Na3LiSr2O4 (Cm) by SevenNet-0 (machine-learned potential) => atomic volume 15.1 A^3/atom
ZrTiPtS6 (P3m1, #156) by rVV10 => atomic volume 20.7 A^3/atom
ScCuPtSn (F-43m) by DFT (PBEsol) => atomic volume 16.7 A^3/atom
MnFe2Co3 (P4/mmm, #123), (110) biaxial strain, ε = +2.4% by hybrid DFT (HSE06) => atomic volume 12.4 A^3/atom
CsZnTlF4 (I4mm, #107) by WC => atomic volume 17.9 A^3/atom
Nb5Au (P4/mmm) by DFT (PBEsol) => atomic volume 17.5 A^3/atom
Ti2Ni2InSb (I-42d, #122) by r2SCAN+rVV10 => atomic volume 17.0 A^3/atom
Cd2MgZn3Te6 (P1) by DFT (PBEsol) => atomic volume 30.8 A^3/atom
MnP-type palladium monosilicide by hybrid DFT (HSE06) => atomic volume 14.6 A^3/atom; vs experimental value: volume 14.65 Å³/atom (diffraction)
WZrC2 (R-3m) by HISS+SOC => atomic volume 11.2 A^3/atom
Ba2SrS3 (Immm, #71) by MACE-MPA-0 (machine-learned potential) => atomic volume 31.9 A^3/atom
lithium aluminum telluride (LiAlTe2) (P-3m1, #164) by DFT (PBEsol) => atomic volume 23.5 A^3/atom
Rb2Li2ThO4 (C2/m, #12) by MACE-MPA-0 (machine-learned potential) => atomic volume 17.6 A^3/atom
Sc3Li2Zn (P4/mmm) by hybrid DFT (HSE06) => atomic volume 20.4 A^3/atom
GaAl2P3 (I-4m2, #119), (001) biaxial strain, ε = -1% by DFT (r2SCAN) => atomic volume 20.2 A^3/atom
In4P2BiSb (P-4m2, #115) by AM05 => atomic volume 30.7 A^3/atom
CoSnCl5F (P1, #1), under 1 GPa by DFT (r2SCAN) => atomic volume 20.9 A^3/atom
GaAl2BSb4 (Pm) by DFT (PBEsol) => atomic volume 25.8 A^3/atom
GaAl3As2PSb (Pm), -1% biaxial strain in the (001) plane by GFN1-xTB (tight binding) => atomic volume 22.6 A^3/atom
NaAg2BiBrCl5 (P1, #1) by DFT (PBEsol) => atomic volume 25.9 A^3/atom
brookite titanium dioxide, uniaxial strain ε = +0.8% along [001] by DFT (PBEsol) => atomic volume 10.7 A^3/atom; vs experimental value: unstrained TiO2 (Pbca): volume 10.72 Å³/atom (diffraction)
SrAu2Sn2 (P21/m, #11) by PET-OMat-S (machine-learned potential) => atomic volume 26.0 A^3/atom
InSiS3 (P-31m, #162) by vdW-DF3-opt2 => atomic volume 21.7 A^3/atom
Heusler LuCu2In (Fm-3m, #225) by DFT (PBEsol) => atomic volume 16.8 A^3/atom; vs experimental value: volume 17.24 Å³/atom (diffraction)
Nb3Pd2 (I4/mmm, #139), (001) biaxial strain, ε = +1.5% by hybrid DFT (HSE06) => atomic volume 16.7 A^3/atom
Al5AsSb4 (R3m), +3% uniaxial strain along [1-100] by DFT-LDA => atomic volume 27.9 A^3/atom
SrBi2O4 (R-3m) by DFT-LDA => atomic volume 18.6 A^3/atom
ordered CdS0.8Se0.2 (Cm, #8), uniaxial strain ε = +1.5% along [010] by PET-OMat-S (machine-learned potential) => atomic volume 27.0 A^3/atom
Sc3ZnAl3Si2 (P-62m, #189) by DFT-LDA => atomic volume 16.4 A^3/atom
Ba2AuAs (Fm-3m, #225) by DFT (PBEsol) => atomic volume 30.1 A^3/atom
tetragonal silicon disulfide (I-42d, #122), uniaxial strain ε = -0.5% along [100] by DFT (r2SCAN) => atomic volume 22.2 A^3/atom; vs experimental value: unstrained SiS2 (I-42d): volume 21.34 Å³/atom (diffraction)
Ca2CdNSb (P4/mmm, #123) by SCAN => atomic volume 21.5 A^3/atom